| Compound | Symmetry | System | Theory | Result | lab value |
|---|---|---|---|---|---|
| ordered Mg0.5Zn0.5O | No. 123 | +3% isotropic strain within the (001) plane | rigid-ion Morse (force field) | frequency of the lowest Γ-point optical mode (negative values denote imaginary frequencies) 159.3 cm^-1 | - |
| Hg4GeS6 | Cc | +1.5% biaxial strain in the (001) plane | DFT-PBE | unit-cell edge length a 12.88 Å; cell parameter along the b axis 7.457 Å; unit-cell parameter c 12.60 Å; ρ 6.244 g/cc; average nearest-neighbor distance 2.416 Å; minimum first-shell distance around Ge 2.218 Å | unstrained Hg4GeS6 (low-temperature monoclinic, Cc): density = 6.88 g/cm³ |
| ordered MgS0.5Se0.5 | No. 115 | - | PET-OMAD-S (machine-learned potential) | average volume per atom 24.3 A^3/atom | - |
| artroeite (H2PbAlO2F3) | - | -2.4% isotropic strain within the (001) plane | CHGNet 0.3.0 (machine-learned potential) | average volume per atom 11.2 A^3/atom | unstrained H2PbAlO2F3 (P-1): volume = 11.03 Å³/atom (diffraction) |